Task: estimate the r2SCAN result for TaVO4 (Pmn21, no. 31).
Answer: volume 11.2 Å^3/atom

Task: estimate the GFN1-xTB (tight binding) result for SnPbGe4Si10 (Amm2, no. 38) ((010) biaxial strain, ε = -0.75%).
Answer: volume 23.9 Å^3/atom

Q: What does r2SCAN give for magnesium germanium phosphide (I-42d, no. 122)?
A: The volume is 22.0 Å^3/atom.

Q: What does PBEsol give for Hf4Ir3Au (Pm)?
A: The volume is 18.0 Å^3/atom.

Task: estimate the LDA result for MoPbO2 (P3m1, no. 156).
Answer: volume 13.7 Å^3/atom

Experiment gives MoPO5 (Cc) a volume of 12.23 Å³/atom (300 K, diffraction).
Task: estimate the N12 result for MoPO5 (C2/c, no. 15).
Answer: volume 12.6 Å^3/atom

Task: estimate the GFN1-xTB (tight binding) result for In3GaBP5 (R3m, no. 160).
Answer: volume 22.7 Å^3/atom

Task: estimate the r2SCAN result for LiCdSeH (R-3m, no. 166).
Answer: volume 19.0 Å^3/atom